First-principles data

Within DFT (PBEsol), In₂MoB₂ (Imm2) is found to have an E_form of 0.39 eV/atom.
Within PET-MAD-S 1.6 (machine-learned potential), Ga3NPAs (P3m1) is found to have a volume per atom of 17.9 Å3/atom.
elemental sodium (Na) (I4/mmm) was studied in WC, where its volume per atom equals 36.4 Å3/atom. Experimentally, Na (Im-3m) has a volume of 37.71 Å³/atom (5 K, diffraction).
Within DFT (PBEsol), SnOS (P2₁3) is found to have a frequency of the lowest Γ-point optical mode (negative values denote imaginary frequencies) of 104.0 1/cm.
Within DFT (PBE), Fe3Ni3Cd2C2 (P4mm) is found to have a density of 8.418 g/cm³, a mean nearest-neighbour distance of 2.089 Å, a unit-cell edge length a of 3.887 Å, a unit-cell edge length c of 7.735 Å and an average nearest-neighbor distance at the 2-coordinate Fe site of 1.940 Å.
Nb2TiVS8 (Cm) was studied in DFT (PBEsol), where its volume per atom equals 20.7 Å3/atom.
Within WC, AgTe₂Se (I4/mmm) (-1.5% uniaxial strain along [001]) is found to have an avg. Fermi velocity vF of 7.447 10⁵ m/s and a longitudinal stress in uniaxial tension (+) or compression (−) of -1.479 GPa.
ordered Hf₀.₅Ti₀.₅Br₄ (P2) was studied in r2SCAN meta-GGA (remark: doubtful: it includes the strain energy of another functional's geometry), where its E_form equals -1.63 eV/atom.
RuPbPAs (P3m1) was studied in DFT (PBEsol), where its density of states within about 0.2 eV of the Fermi energy equals 0.549 states/eV per atom and its avg. Fermi velocity vF equals 5.212 10⁵ m/s.
Within r2SCAN meta-GGA, TiTaN (P4/nmm) (-0.5% biaxial strain in the (100) plane) is found to have a density of states within about 0.2 eV of the Fermi energy of 0.798 states/eV per atom, a total energy per atom referenced to zero strain of 0.692 meV/atom and a half-trace of the in-plane stress tensor (compression negative) of -1.747 GPa.
Within DFT (PBEsol), HgZnS2 (P3m1) is found to have a bulk modulus B of 67 GPa.
Within DFT (PBEsol), Si₄C₃Ge (Amm2) (-2% uniaxial strain along [001]) is found to have a density of states within about 0.2 eV of the Fermi energy of 0.104 states/eV per atom, a total energy per atom referenced to zero strain of 3.133 meV/atom and a longitudinal stress in uniaxial tension (+) or compression (−) of -3.627 GPa.